{"compound": "purple plague (AuAl2)", "measured": "volume 18.00 Å³/atom (diffraction)", "method": "PET-OMat-S (machine-learned potential)", "mean atomic volume [Å^3/atom]": 18.5}
{"compound": "Mg2SiSe4", "space_group": "Fd-3m", "method": "DFT-PBEsol", "mean atomic volume [Å^3/atom]": 22.0}
{"compound": "barium zirconate (BaZrO3)", "space_group": "I4/mcm", "system": "(001) biaxial strain, ε = +3%", "measured": "unstrained BaZrO3 (Pm-3m): density 6.26 g/cm³ (pycnometry)", "method": "DFT-PBEsol", "unit-cell parameter a [Å]": 6.074, "c lattice constant [Å]": 8.254, "density [g/cc]": 6.032, "mean nearest-neighbour distance [Å]": 2.277, "shortest bond length from Zr to its first coordination sphere [Å]": 2.063, "longest Zr bond length in the first coordination shell [Å]": 2.148}
{"compound": "Nb3Co2Cu", "space_group": "P-3m1", "method": "PET-OMat-S (machine-learned potential)", "bulk modulus B [GPa]": 176}
{"compound": "Hf2ZrSe4S2", "space_group": "Cm", "method": "vdW-DF2", "mh* (harmonic average over directions) [m0]": 0.746}
{"compound": "chalcopyrite BeSiAs2", "space_group": "I-42d", "method": "DFT (r2SCAN)", "density [g/cc]": 4.099, "mean nearest-neighbour distance [Å]": 2.283, "unit-cell parameter a [Å]": 5.334, "c lattice constant [Å]": 10.65, "⟨d⟩ from the Be site to its 4 NNs [Å]": 2.257}
{"compound": "Ge5Si3", "space_group": "Cm", "system": "-2% biaxial strain in the (010) plane", "method": "GFN1-xTB (tight binding)", "ΔE vs. the undeformed cell [meV atom⁻¹]": 8.495, "average of the two in-plane principal stresses (tension taken as positive) [GPa]": -2.884}
{"compound": "Co3V2O8", "space_group": "P-1", "method": "DFT (r2SCAN)", "magnetic moment [μB/atom]": 0.69}
{"compound": "Mg6S2Te3Se", "space_group": "Cm", "method": "DFT (r2SCAN)", "calculated min. direct gap [eV]": 2.223}
{"compound": "oxygen (O)", "space_group": "Cmcm", "system": "pressure: 1.5 GPa", "method": "rVV10", "lowest optical-branch frequency at the BZ center (negative for an imaginary mode) [1/cm]": 125.0}
{"compound": "CsCdP", "space_group": "P63/mmc", "method": "GAM", "mh* (harmonic average over directions) [m0]": 0.095, "GH [GPa]": 16.08, "E_VRH [GPa]": 39.58, "c11 [GPa]": 63.06, "c12 [GPa]": 20.20}
{"compound": "HfMnCuRh", "space_group": "F-43m", "method": "vdW-DF-cx+SOC", "magnetic moment [μB/atom]": 1.02}
{"compound": "Sr5MgS6", "space_group": "C2/m", "system": "+1.2% strain applied along the [010] axis", "method": "hybrid DFT (HSE06)", "calculated min. direct gap [eV]": 4.003, "ΔE vs. the undeformed cell [meV atom⁻¹]": 0.898, "σ (uniaxial, tension positive) [GPa]": 0.925}
{"compound": "RuSbAs", "space_group": "P2_1/c", "method": "DFT (r2SCAN)", "calculated Eg [eV]": 0.00}
{"compound": "SrMgAg2Zn2", "space_group": "P-3m1", "method": "DFT-PBEsol", "ρ0λ along c [10⁻¹⁶ Ω m²]": 21.12}
{"compound": "Lu2ScSn3O6", "space_group": "C2/m", "method": "hybrid DFT (HSE06)", "mean atomic volume [Å^3/atom]": 16.0}